tetragonal ordered AlAs0.5P0.5 (P-4m2, tetragonal), 4 + 4 superlattice
functional: r2SCAN
calculated band gap Eg: 1.67 eV

hexagonal TiNb2N3 (P-6m2, hexagonal)
functional: PBE
volume per atom: 10.6 A^3/atom

ScInN2 (R3m)
functional: r2SCAN
hole eff. mass (directional harmonic avg.): 0.935 m₀

geikielite (MgTiO3) (R-3)
functional: r2SCAN
remark: doubtful
electron band mass: 3.81 m₀

tetragonal ordered Sc0.5Al0.5N (P-4m2, tetragonal), -2.4% biaxial strain in the (001) plane
functional: PBEsol
calculated band gap Eg: 2.15 eV

zincblende gallium monoarsenide (F-43m, cubic), +2.25% shear strain between [110] and [001]
functional: bond-order (force field)
ΔE vs. the undeformed cell: 1.719 meV atom⁻¹
τ: 1.077 GPa

fcc lanthanum metal (Fm-3m, cubic), +2% biaxial strain in the (001) plane
functional: PBE
remark: doubtful
ΔE vs. the undeformed cell: 3.128 meV atom⁻¹

wurtzite cadmium(II) sulfide (P63mc, hexagonal)
functional: PBEsol
ΔEf: -0.62 eV per atom
measured: formation enthalpy -161.9 kJ/mol, or -0.839 eV/atom (single crystal, 298 K)

tetragonal GaAl2N2As (I-4m2, tetragonal)
functional: PBEsol
Debye temperature from elastic constants: 490.9 K

wurtzite InP (P63mc)
functional: PBEsol
remark: without LO-TO splitting
maximum zone-center phonon frequency (no LO-TO splitting): 326 cm⁻¹
measured: InP (zinc blende, F-43m): highest zone-centre phonon 305 cm⁻¹ (single crystal, 300 K, Raman scattering)

half-Heusler HfNiSi
functional: vdW-DF-cx
elastic modulus C44: 92.70 GPa
polycrystalline Poisson's ratio ν (Hill average): 0.265
speed of sound (longitudinal, polycrystalline): 5.582 km/s
vt (polycrystal): 3.159 km/s
Debye temperature from elastic constants: 416.3 K

rhombohedral ordered Ta0.5Nb0.5C (R-3m, rhombohedral)
functional: LDA (VWN)
near-Fermi-level density of states (DOS, window half-width ≈ 0.2 eV): 0.340 states/eV per atom
average electron speed at the Fermi level: 7.617 10⁵ m/s

tetragonal Zn3STe2 (I-4m2, tetragonal)
functional: PBE
calculated band gap Eg: 0.96 eV

α-elemental boron (R-3m, rhombohedral), -1% biaxial strain in the (0001) plane
functional: PBEsol
volume per atom: 7.0 A^3/atom
measured: unstrained B (R-3m): volume 7.32 Å³/atom (diffraction)

AlBNP (P3m1), +1.6% biaxial strain in the (0001) plane
functional: GW (G0W0 from PBE)
calculated direct band gap: 2.313 eV

trigonal Ag2Ga3 (P-3m1, trigonal)
functional: PBEsol
mean distance to the closest neighbouring atom: 2.635 Å
lattice parameter a: 4.385 Å
lattice constant c: 5.490 Å
mean bond length between the Ag site and its 11 nearest neighbours: 2.825 Å